Computed values

Task: estimate the r2SCAN+U result for Cr3Fe2O8 [C2/m].
Answer: average volume per atom 11.1 Å³ per atom

Q: What does PBE give for scheelite-type lanthanum arsenate?
A: The average volume per atom is 13.7 Å³ per atom.

Q: What does r2SCAN give for lithium calcium borate (LiCaBO3) [P-6]?
A: The average volume per atom is 11.1 Å³ per atom.
Experimentally, LiCaBO3 (Pbca) has a volume of 10.30 Å³/atom (diffraction).

Q: What does r2SCAN give for IrTlF8 [P-1]?
A: The average volume per atom is 14.6 Å³ per atom.

Task: estimate the HSE06 result for TiZnLi2O4 [I-42m].
Answer: average volume per atom 11.1 Å³ per atom

Task: estimate the r2SCAN+rVV10 result for CuCl4 [P2_1/c].
Answer: average volume per atom 23.7 Å³ per atom

Task: estimate the r2SCAN result for SnLaSbP [P4/nmm].
Answer: average volume per atom 30.0 Å³ per atom

Q: What does r2SCAN+U give for Co2Sr4O7 [C2/m]?
A: The average volume per atom is 13.8 Å³ per atom.

Q: What does PBE give for NpB3 [R-3m]?
A: The average volume per atom is 11.6 Å³ per atom.

Q: What does r2SCAN+rVV10 give for NaCsSe [P4/nmm]?
A: The average volume per atom is 32.8 Å³ per atom.
Experimentally, it has a volume of 33.56 Å³/atom (diffraction).

Q: What does r2SCAN+U+rVV10 give for MnMoBr5 [C2/m]?
A: The average volume per atom is 30.3 Å³ per atom.

Q: What does PBE give for Re2V5B8 [Immm]?
A: The average volume per atom is 9.1 Å³ per atom.

Task: estimate the r2SCAN+U result for Cs2CoO3 [I212121].
Answer: average volume per atom 26.1 Å³ per atom

Q: What does r2SCAN+rVV10 give for TaCuAg2Se4 [P-42m]?
A: The average volume per atom is 26.5 Å³ per atom.

Task: estimate the r2SCAN+U+rVV10 result for FeGeF8 [Pmn2_1].
Answer: average volume per atom 11.8 Å³ per atom

Q: What does r2SCAN give for LaTlOSe [P-3m1]?
A: The average volume per atom is 25.7 Å³ per atom.

Task: estimate the r2SCAN result for LuLaF6 [P2_1/m] (spin-unpolarized).
Answer: average volume per atom 12.9 Å³ per atom

Task: estimate the r2SCAN+rVV10 result for Pd2ScSb [Fm-3m].
Answer: average volume per atom 17.5 Å³ per atom

Q: What does r2SCAN+U give for TcVLaSrO6 [Pc]?
A: The average volume per atom is 12.2 Å³ per atom.

Q: What does r2SCAN+rVV10 give for ZrOTe [P4/nmm]?
A: The average volume per atom is 19.9 Å³ per atom.

Task: estimate the HSE06 result for LiBeN [P21/c].
Answer: average volume per atom 8.3 Å³ per atom
Experimentally, it has a volume of 8.58 Å³/atom (diffraction).

Q: What does r2SCAN+rVV10 give for Li2SiAs2 [I-42d]?
A: The average volume per atom is 19.5 Å³ per atom.

Q: What does r2SCAN give for Y2H3 [F-43m]?
A: The average volume per atom is 14.1 Å³ per atom.

Q: What does r2SCAN give for antifluorite rubidium oxide [Fm-3m]?
A: The average volume per atom is 25.6 Å³ per atom.
In the lab, Rb2O (Fm-3m) shows a volume of 25.52 Å³/atom (diffraction).

Q: What does r2SCAN give for ZrMn6Ga2Ge4 [P6/mmm]?
A: The average volume per atom is 14.3 Å³ per atom.

Task: estimate the PBE result for B2 WMo [Pm-3m].
Answer: average volume per atom 15.9 Å³ per atom

Task: estimate the r2SCAN+U result for Mo2FeTlO8 [P-3m1].
Answer: average volume per atom 17.3 Å³ per atom

Task: estimate the r2SCAN+D4 result for Ge4TeSe3 [P3m1].
Answer: average volume per atom 25.1 Å³ per atom

Q: What does r2SCAN give for TaLuRa2O6 [Fm-3m]?
A: The average volume per atom is 15.2 Å³ per atom.

Task: estimate the r2SCAN result for Ba5Sb3 [I4/mcm].
Answer: average volume per atom 41.6 Å³ per atom

Task: estimate the PBE result for Ti2NbInB4 [P3m1] (no spin).
Answer: average volume per atom 11.5 Å³ per atom

Task: estimate the r2SCAN+U result for FeNaAs2O7 [C2].
Answer: average volume per atom 12.3 Å³ per atom